{"compound": "Cd3SiS2F6", "space_group": "P-3m1", "method": "LDA", "computed smallest direct gap [eV]": 2.928}
{"compound": "Zr2Se3Te", "space_group": "C2/m, #12", "method": "r²SCAN+D3(BJ)", "remark": "doubtful: the gap is so narrow that the bands may be crossed or inverted", "computed smallest direct gap [eV]": 0.203}
{"compound": "SrTiO3", "space_group": "Amm2", "method": "MGGAC", "computed smallest direct gap [eV]": 3.051, "measured": "SrTiO3 (perovskite, Pm-3m): smallest direct gap 3.75 eV (ellipsometry)"}
{"compound": "C23H25NO4", "space_group": "P-1, #2", "system": "external pressure of 2 GPa", "method": "HISS", "computed smallest direct gap [eV]": 2.865}
{"compound": "BaAg2O2", "space_group": "I41/amd", "method": "HSE", "computed smallest direct gap [eV]": 3.083}
{"compound": "C10H10O4Te2", "space_group": "P-1, #2", "method": "DD-r²SCANH", "computed smallest direct gap [eV]": 4.903}
{"compound": "fluorite-type SiO2", "method": "rSCAN", "computed smallest direct gap [eV]": 2.663, "measured": "SiO2 (P42/mnm): optical gap 8.75 eV (single crystal, 290 K, optical absorption threshold)"}
{"compound": "C6H4BrNO", "space_group": "P21, #4", "system": "external pressure of 2 GPa", "method": "HSE06+D3(BJ)", "computed smallest direct gap [eV]": 2.383}
{"compound": "CsSbCl6", "space_group": "R-3m, #166", "method": "WC", "computed smallest direct gap [eV]": 1.949}
{"compound": "Cu2ZnGeSe4", "space_group": "Pmn21", "method": "HSE", "computed smallest direct gap [eV]": 0.977, "measured": "Cu2ZnGeSe4 (I-4): band gap 1.38 eV (powder, diffuse reflectance)"}
{"compound": "Ag4SnSiS2Te4", "space_group": "Cm", "system": "+3.6% uniaxial strain along [010], other dimensions held", "method": "HSE", "computed smallest direct gap [eV]": 1.068, "energy relative to the unstrained cell [meV/atom]": 6.008, "uniaxial stress, positive in tension [GPa]": 1.685}
{"compound": "C4H6Cl10Si4", "space_group": "P-1, #2", "system": "external pressure of 8 GPa", "method": "LDA", "computed smallest direct gap [eV]": 4.699}
{"compound": "GeSe3", "space_group": "P21/m, #11", "method": "vdW-DF-C09", "remark": "doubtful: the gap is so narrow that the bands may be crossed or inverted", "computed smallest direct gap [eV]": 0.211}
{"compound": "CO2", "space_group": "Pbcn, #60", "method": "HSE06+D3", "computed smallest direct gap [eV]": 8.352}
{"compound": "open-framework Si (Si24)", "space_group": "Cmcm, #63", "system": "+1.6% uniaxial strain parallel to [001]", "method": "r²SCAN", "computed smallest direct gap [eV]": 0.803, "measured": "unstrained Si (Cmcm): smallest direct gap 1.51 eV (single crystal, optical absorption)"}
{"compound": "Cu2Sb2O2SSe", "space_group": "P4mm, #99", "method": "r²SCAN+D4", "computed smallest direct gap [eV]": 0.785}
{"compound": "ZnGa2S2TeSe", "space_group": "P1, #1", "system": "+1.6% uniaxial strain parallel to [001]", "method": "r²SCAN", "computed smallest direct gap [eV]": 2.001}
{"compound": "MgCdH4F8", "space_group": "F222, #22", "method": "HSE", "computed smallest direct gap [eV]": 7.858, "hole mass (harmonic mean over directions) [m_e]": 1.883}
{"compound": "Al8PAs4Sb3", "space_group": "R3m", "method": "HSE", "computed smallest direct gap [eV]": 1.206}
{"compound": "PbZrSi2O7", "space_group": "C2, #5", "system": "with the lattice vectors of CaZrSi2O7", "method": "GW (G0W0@HSE06)", "computed smallest direct gap [eV]": 5.998}
{"compound": "wurtz-stannite AgCd2GaS4", "system": "-1.2% uniaxial strain parallel to [001]", "method": "GGA-PBEsol", "computed smallest direct gap [eV]": 1.060, "measured": "unstrained AgCd2GaS4 (Pmn21): band gap 2.15 eV (300 K)"}
{"compound": "C18H10Cl2", "space_group": "P-1, #2", "system": "external pressure of 4 GPa", "method": "DD-PBE0", "computed smallest direct gap [eV]": 2.012}
{"compound": "Al3PO7", "space_group": "R3m, #160", "method": "GW (G0W0@HSE06)", "computed smallest direct gap [eV]": 8.922}
{"compound": "TeSe3O", "space_group": "P1, #1", "system": "external pressure of 2 GPa", "method": "HSE", "computed smallest direct gap [eV]": 1.911}
{"compound": "Al2TeS4", "space_group": "C2/m, #12", "method": "LDA", "computed smallest direct gap [eV]": 1.660}
{"compound": "GaAl4As5", "space_group": "I-4m2, #119", "method": "B3PW91", "computed smallest direct gap [eV]": 2.533}
{"compound": "Ge", "space_group": "P43212, #96", "system": "(001) plane strained biaxially by -0.5%", "method": "HSE", "computed smallest direct gap [eV]": 1.048}
{"compound": "C3H12GaN", "space_group": "R3m, #160", "system": "external pressure of 6 GPa", "method": "r²SCAN+D3(BJ)", "computed smallest direct gap [eV]": 6.065}
{"compound": "SrMgZnF6", "space_group": "P312, #149", "system": "under biaxial strain of +1% in the (0001) plane, other dimensions fixed", "method": "HSE", "computed smallest direct gap [eV]": 7.743, "energy relative to the unstrained cell [meV/atom]": 1.009, "mean in-plane stress, positive in tension [GPa]": 1.715}
{"compound": "Pb2AlNbO6", "space_group": "Fm-3m, #225", "system": "+1.2% uniaxial strain parallel to [110]", "method": "DD-RSH-CAM", "computed smallest direct gap [eV]": 4.664}
{"compound": "moissanite-6H (SiC)", "method": "B3PW91", "computed smallest direct gap [eV]": 4.613, "median energy of the optical transitions [eV]": 9.136, "measured": "SiC (3C, F-43m): smallest direct gap 5.8 eV (X5v-X1c critical point transition, assigned with band calculation, reflectivity)"}
{"compound": "ScAuV2O7", "space_group": "C2, #5", "method": "WC", "computed smallest direct gap [eV]": 2.048}